Sc2(SO3)(SO4)2 (space group P-1); evGW0; calculated band gap 8.02 eV
CuKS₃Th (space group Cmcm); DD-r²SCANH with spin-orbit coupling; calculated band gap 3.53 eV; vs measured: band gap = 2.95 eV (optical measurement)
AlCsSTe (space group C2); HSEsol; calculated band gap 3.49 eV
Li3Ti4C (space group R-3m); PBEsol; calculated band gap 0.00 eV
Na2CdO2 (space group Pna21); HSE06; calculated band gap 1.90 eV
MgNNi₃ (space group Pm3̄m); r2SCAN; calculated band gap 0.00 eV
Cu₂Te₄Tl₂Zr (space group P4₂/nnm), no spin; r2SCAN; calculated band gap 0.51 eV
Al₂CuNaTe₄ (space group I4̄); HSEsol; calculated band gap 2.27 eV
ilmenite-type TiSnO3 (space group R-3); r2SCAN; calculated band gap 1.50 eV; vs measured: band gap = 1.82 eV (powder, diffuse reflectance)
KBiS2 (space group R-3m); HSE06; calculated band gap 2.14 eV; vs measured: band gap = 1.55 eV (powder, diffuse reflectance)
zinc pyrosulfate (ZnS₂O₇) (space group P1̄); GW (G0W0 from r²SCAN); calculated band gap 8.76 eV
Sn₃Te₁₀Tl₂ (space group I422); HSE06; calculated band gap 0.56 eV
Ba₃P₁₄ (space group R32); HSE06; calculated band gap 1.71 eV
AuInTh (space group P6̄2m); HSE06; calculated band gap 0.00 eV
B₄BeN₂O₄ (space group C222); HSE06; calculated band gap 6.90 eV
Ba₂S₃Zn (space group C2/m); HSE06; calculated band gap 2.81 eV; vs measured: Ba2S3Zn (Pnma): band gap = 3.18 eV (powder, optical absorption spectrum)
H₄Mg₃O₅ (space group P3̄m1); HSE06; calculated band gap 5.63 eV
V4O7(OH) (space group Pm); HSE06; calculated band gap 0.85 eV
AsCaRb (space group P6̄m2); HSE06; calculated band gap 0.72 eV
AcPt₂Tl (space group Pmma); r2SCAN; calculated band gap 0.00 eV
Al₃La₃Mn₂O₁₂ (space group R3); r2SCAN; calculated band gap 2.07 eV
B₂GeMgO₆ (space group P3̄1c), start: r²SCAN; GW (G0W0 from r²SCAN); calculated band gap 7.16 eV
B₂Mn₅P (space group I4/mcm); r2SCAN; calculated band gap 0.00 eV
CsPa₂RbSe₆ (space group P2₁/m); HSE06; calculated band gap 2.32 eV
BaCdO₈Se₂ (space group P321); r2SCAN; calculated band gap 3.77 eV
BaMo₂O₈Sr (space group I4̄); HSE06; calculated band gap 5.54 eV; vs measured: BaMo2O8Sr (alloy, I41/a): band gap = 4.71 eV (nanostructure, UV-visible absorption)
CuF₃FeO (space group C2); r²SCAN+U; calculated band gap 1.58 eV
double perovskite AgCs₂F₆In; DD-r²SCANH with spin-orbit coupling; calculated band gap 6.79 eV
stannite CdCu₂GeTe₄; HSE06; calculated band gap 0.68 eV
LaZrF7 (space group P21); r2SCAN; calculated band gap 7.03 eV
Ag₂GeSe₄Sr (space group I222); r2SCAN; calculated band gap 0.34 eV
bismuth(III) chloride (BiCl₃) (space group P2₁/c); an optimally tuned hybrid with spin-orbit coupling; calculated band gap 4.25 eV